Calculated properties

## LaIrSiP (P4/nmm)
r2SCAN results
N(E) within ~0.2 eV of EF: 0.329 states/eV per atom

## TiNbGe2Si2 (C2)
r2SCAN results
N(E) within ~0.2 eV of EF: 0.282 states/eV per atom
Drude ħω_p (rms average over x, y and z): 4.193 eV
directionally averaged resistivity–mean free path product: 20.86 10⁻¹⁶ Ω m²

## alpha-Ti (P63/mmc), uniaxial strain ε = -1.6% along [1-100]
r2SCAN results
N(E) within ~0.2 eV of EF: 0.947 states/eV per atom
mean carrier speed at the Fermi energy: 3.063 10⁵ m/s
Drude ħω_p (rms average over x, y and z): 3.901 eV
directionally averaged resistivity–mean free path product: 11.99 10⁻¹⁶ Ω m²
E_strain: 2.198 meV/atom
uniaxial stress σ (positive in tension): -2.387 GPa
experimental value: unstrained Ti (P63/mmc): plasma energy = 2.52 eV (Drude fit by eye to infrared optical constants)

## Mg2RuGa3 (R-3m), biaxially strained by -3% in the (0001) plane
MS-PBEl results
N(E) within ~0.2 eV of EF: 0.343 states/eV per atom
E_strain: 22.41 meV/atom
mean in-plane stress σ∥ (positive = tensile): -7.691 GPa

## L10 AuCu, uniaxial strain ε = +2% along [110]
HSE06 results
remark: doubtful: it relaxed to a cell whose proportions differ from the given one's by over 8%
N(E) within ~0.2 eV of EF: 0.222 states/eV per atom
mean carrier speed at the Fermi energy: 11.57 10⁵ m/s
E_strain: 2.484 meV/atom
uniaxial stress σ (positive in tension): 2.075 GPa

## CuPt-ordered GaAs0.5Sb0.5 (R3m)
PBEsol results
N(E) within ~0.2 eV of EF: 0.028 states/eV per atom

## BaPtNiAs2 (I-4m2)
AM05 results
N(E) within ~0.2 eV of EF: 0.806 states/eV per atom

## La2Co2SnSi (P4mm)
PBEsol results
remark: doubtful: it relaxed to a cell whose proportions differ from the given one's by over 8%
N(E) within ~0.2 eV of EF: 0.597 states/eV per atom
DOS spin polarization near EF: 22.46 %
arithmetic mean of the Voigt and Reuss shear moduli: 29.30 GPa
modulus of elasticity (Hill average): 76.84 GPa
c11: 131.3 GPa
c12: 44.54 GPa

## B2 NiMn
r2SCAN+SOC results
N(E) within ~0.2 eV of EF: 0.537 states/eV per atom
largest local spin magnetic moment μ_spin: 3.854 μB
largest magnitude of the atomic orbital moment μL: 0.047 μB

## Mg4TiAg (P4/mmm)
HSE06 results
N(E) within ~0.2 eV of EF: 0.454 states/eV per atom

## ScC2 (P6/mmm), fixed ScB2 cell
PBEsol results
N(E) within ~0.2 eV of EF: 0.517 states/eV per atom
mean carrier speed at the Fermi energy: 5.781 10⁵ m/s

## VAu (P4/nmm)
LAK results
N(E) within ~0.2 eV of EF: 0.662 states/eV per atom
DOS spin polarization near EF: 22.53 %
largest local spin magnetic moment μ_spin: 0.924 μB